rocksalt KCl (space group Fm-3m, cubic) by PBE => volume 32.5 Å³ per atom [expt.: volume 31.08 Å³/atom (298 K, diffraction)]
TaNbRu2 (space group P4/mmm, tetragonal), +0.8% biaxial strain in the (001) plane by PBE => density of states within about 0.2 eV of the Fermi level 0.882 states/eV per atom, mean Fermi velocity 3.816 10⁵ m/s
BaTaO3 (space group Pm-3m), +2% biaxial strain in the (111) plane by r2SCAN => density of states within about 0.2 eV of the Fermi level 0.241 states/eV per atom, energy relative to the unstrained cell 10.07 meV/atom, mean in-plane stress, positive in tension 6.047 GPa
MoPt2-type VNi2 by MEAM (force field) (remark: doubtful: it relaxed to a cell whose proportions differ from the given one's by over 8%) => volume 12.1 Å³ per atom [expt.: volume 11.57 Å³/atom (diffraction)]